Computed values

Crystal  Space group  System  observed  Method  Remark  Result
B$_3$P$_2$Sb  #156  +1.5% biaxial strain in the (0001) plane  -  revTPSS  -  theoretical minimum direct band gap 1.344 eV
ZnPInS$_4$  #74  -  -  HSE  -  theoretical minimum direct band gap 1.786 eV
ordered Sr$_{0.75}$Ca$_{0.25}$S  #123  -  -  r²SCAN  -  theoretical minimum direct band gap 2.872 eV
ordered Mg$_{0.5}$Hg$_{0.5}$O  #194  -  -  GGA-PBEsol  doubtful: two programs disagree under PBEsol  theoretical minimum direct band gap 1.860 eV
BeZn$_4$S$_5$  #119  +2.4% biaxial strain in the (001) plane  -  GGA-PBEsol  -  theoretical minimum direct band gap 2.448 eV
GeSn$_3$S$_7$Se  #156  -  -  mTASK  -  theoretical minimum direct band gap 1.541 eV
Be4SeTe3  P-4m2  at 4 GPa  -  M06  -  theoretical minimum direct band gap 3.390 eV
Sc$_6$YInO$_{12}$  #148  on the lattice of Sc6YGaO12  -  HSEsol  -  theoretical minimum direct band gap 6.263 eV
Ba2ScSbO6  Fm-3m  +0.75% biaxial strain in the (001) plane  unstrained Ba2ScSbO6 (Fm-3m): band gap = 4.2 eV (powder, diffuse reflectance)  HSE  -  theoretical minimum direct band gap 5.261 eV
c-BP  -  -3.6% uniaxial strain along [001], other dimensions held  BP (F-43m): smallest direct gap = 4.25 eV (film, photo- and electroreflectance)  GFN1-xTB (tight binding)  -  theoretical minimum direct band gap 2.833 eV
B4 MgSe  -  +1.5% biaxial strain in the (11-20) plane  unstrained MgSe (zinc blende, F-43m): band gap = 4.05 eV (300 K)  HSE  -  theoretical minimum direct band gap 3.539 eV
GaNbO$_4$  #82  +2% uniaxial strain along [110], other dimensions held  -  GGA-PBEsol  -  theoretical minimum direct band gap 5.051 eV
ordered Bi$_2$S$_{2.5}$Te$_{0.5}$  #12  -  -  HSE  -  theoretical minimum direct band gap 1.165 eV; hole effective mass (harmonic mean over directions) 0.359 m_e
Cs3LaLu2S6  Cm  -  -  HSE  -  theoretical minimum direct band gap 3.625 eV
Li5NBr2  Immm  at 4 GPa  -  HSE  -  theoretical minimum direct band gap 3.616 eV
SrClBr  #129  -  -  WC  -  theoretical minimum direct band gap 4.452 eV
S  #67  -  -  rVV10  doubtful: it relaxed to a cell whose proportions differ from the given one's by over 8%  theoretical minimum direct band gap 0.675 eV
Cd$_3$STe$_2$  #36  -  -  GGA-PBEsol  -  theoretical minimum direct band gap 0.785 eV
Li$_5$PS  #123  -0.8% uniaxial strain along [001]  -  DSH  -  theoretical minimum direct band gap 3.387 eV
Ca$_4$MgTe$_5$  #71  +1% biaxial strain in the (001) plane  -  HSE  -  theoretical minimum direct band gap 2.585 eV
AlGa$_3$P$_2$Sb$_2$  #5  -1% biaxial strain in the (100) plane  -  HSE  -  theoretical minimum direct band gap 1.900 eV
Cd$_3$Zn$_3$S$_2$Se$_4$  #8  -  -  HSE  -  theoretical minimum direct band gap 2.032 eV
LaCoPoO$_6$  #149  +1.5% biaxial strain in the (0001) plane  -  r²SCAN  -  theoretical minimum direct band gap 1.440 eV
ordered GeS0.2Se0.2Te0.6  Cm  -  -  HSE  -  theoretical minimum direct band gap 1.009 eV